First-principles data

Compound  Space group  System  Theory  Remark  Result  lab value
monoclinic Ba₅SrSSe₃Te₂  Cm, #8  -  DFT-r2SCAN  -  hole mass (harmonic mean over directions) 0.522 m_e; highest zone-centre vibration of the computed cell 169.6 cm⁻¹; energy of mixing from Ba6SSe3Te2 and Sr6SSe3Te2 in the C2/m structure 3.449 meV/atom  -
Ir3Mg  Cmmm  -  HSE12  -  computed band gap 0.00 eV  -
tetragonal VAuGa₂  P4/mmm, #123  -  DFT-PBEsol  without LO-TO splitting  highest zone-center phonon frequency 280 cm-1  -
cubic LiVCoAl  F4̄3m, #216  -2.4% (001) biaxial strain  DFT-HSE06  -  density 5.345 g/cm³; mean distance to the nearest neighbour 2.440 Å; shortest distance from Co to its first shell of neighbours 2.440 Å; longest distance from Co to its first shell of neighbours 2.440 Å; strain normal to the (001) plane 1.912 %  -
hexagonal Ir₂Te  P6₃/mmc, #194  -  MACE-MPA-0 (machine-learned potential)  doubtful: it relaxed to a cell whose proportions differ from the given one's by over 8%  bulk modulus 150 GPa  -
orthorhombic V₄NiPd  Cmmm, #65  -3% (001) biaxial strain  DFT-r2SCAN  -  volume 12.8 Å³/atom  -
rhombohedral Ra₄SbP₃H₄  R3m, #160  -  rMS-RPBEl  -  volume 29.4 Å³/atom  -
monoclinic Cd₂Sn₂P₃Sb  C2, #5  -  DFT-HSE06  -  volume 27.6 Å³/atom  -
tetragonal TaAu  P4/nmm, #129  -  MS-B86bl  -  density of states within about 0.2 eV of the Fermi level 0.751 states/eV per atom; mean Fermi velocity 5.250 10⁵ m/s  -
Li2BaMg2Ga2  R-3m  -  DFT (LDA)  -  density of states within about 0.2 eV of the Fermi level 0.702 states/eV per atom  -
tetragonal Al₂B₃N₅  I4̄m2, #119  at 4 GPa  HSE06+BSE  -  binding energy of the lowest direct exciton 0.329 eV; refractive index at 589 nm with excitons 2.103  -
rhombohedral In₂CoNiSb₂  R3m, #160  +1% biaxial strain parallel to (101̄0), zero out-of-plane strain  r²SCAN+rVV10  -  computed band gap 0.00 eV  -
rhombohedral RbIBr₂  R3̄m, #166  -  TASK  doubtful  hole mass (harmonic mean over directions) 2.376 m_e  -
rhombohedral ordered In₀.₈Al₀.₂Sb  R3m, #160  -  PET-OMAD-S (machine-learned potential)  without LO-TO splitting  highest zone-center phonon frequency 306 cm-1  -
InNbO4  P2/c  -  PBEsol+DMFT  -  largest lasting moment of a d shell in the paramagnet 0.020 μB; largest instantaneous moment of a d shell 1.355 μB  -
trigonal Pd₂AgS₃  P3̄m1, #164  -  DFT-PBEsol  -  volume 17.6 Å³/atom  -
CdMgZnS3  Cc  -  PET-OMAD-S (machine-learned potential)  -  bulk modulus 63 GPa  -
orthorhombic CsKPdCl₄  Pmmm, #47  -  DFT-r2SCAN  -  lowest optical phonon at the zone centre (negative if imaginary) 57.02 cm⁻¹; mean electronic relative permittivity 2.589; long-wavelength refractive index (mean over directions) 1.609  -
triclinic ScAl₄Sb₃P₂  P1, #1  -  DFT-r2SCAN  -  longitudinal speed of sound in a polycrystal 5.130 km/s; transverse speed of sound in a polycrystal 2.616 km/s; elastic Debye temperature 292.7 K  -
monoclinic ScBS₃  C2/m, #12  -  DFT (LDA)  -  computed band gap 0.72 eV  -
trigonal In₄Al₂AsSb₅  P3m1, #156  +1% (0001) biaxial strain  DFT-PBEsol  without LO-TO splitting  highest zone-center phonon frequency 309 cm-1  -
tetragonal CaZnSn  P4/nmm, #129  -  SCAN+rVV10  -  volume 24.1 Å³/atom  CaZnSn (P63mc): volume 23.86 Å³/atom (diffraction)
tetragonal Mg₂CdZnO₄  I4̄2m, #121  -  MACE-MPA-0+D3(BJ) (machine-learned potential)  -  bulk modulus 112 GPa  -
AuPAs  P3m1  -  r²SCAN+SOC  doubtful  mean Fermi velocity 10.21 10⁵ m/s  -
cuprite Cu₂O  -  -  WC  -  computed smallest direct gap 0.538 eV  band gap 2.1 eV (direct)
tetragonal PtRhAl₂  I4̄m2, #119  -  DFT-PBEsol  -  resistivity times mean free path, ρλ (mean over directions) 10.75 10⁻¹⁶ Ω m²; resistivity times mean free path, ρλ (in the basal plane) 9.819 10⁻¹⁶ Ω m²; resistivity times mean free path, ρλ (along c) 13.25 10⁻¹⁶ Ω m²; Poisson's ratio (Hill average) 0.418  -
tetragonal Mg₂HfIn  P4/mmm, #123  -  DFT-HSE06  -  computed band gap 0.00 eV  -
Ti2TaAl3  Cmmm  -  OFR2  -  formation energy -0.38 eV/atom  -
orthorhombic Zr₄CN  Cmmm, #65  -  DFT-r2SCAN  -  density 6.501 g/cm³; mean distance to the nearest neighbour 2.288 Å; lattice constant a 7.702 Å; lattice constant b 7.725 Å; lattice constant c 3.357 Å; mean distance from the Zr site to its 3 nearest neighbours 2.294 Å  -
tetragonal SrLaGa₄  I4̄m2, #119  -  DFT-PBEsol  -  elastic constant C33 139.4 GPa; elastic constant C44 46.38 GPa; Drude plasma energy (mean over directions) 3.435 eV; Drude plasma energy (in the basal plane) 3.571 eV; Drude plasma energy (along c) 3.144 eV; resistivity times mean free path, ρλ (mean over directions) 16.91 10⁻¹⁶ Ω m²  -
orthorhombic NaKTl₂Br₄  Cmmm, #65  -  AM05  doubtful: it includes the strain energy of another functional's geometry  energy of mixing from NaTl3Br4 and NaK3Br4 in the Cmmm structure -4.578 meV/atom  -
monoclinic As₂Se₃  C2/m, #12  +3% [100] uniaxial strain  r²SCAN+D3(BJ)  -  computed smallest direct gap 0.851 eV  unstrained As2Se3 (phase not stated): smallest direct gap 2.0 eV (single crystal, 300 K, optical absorption)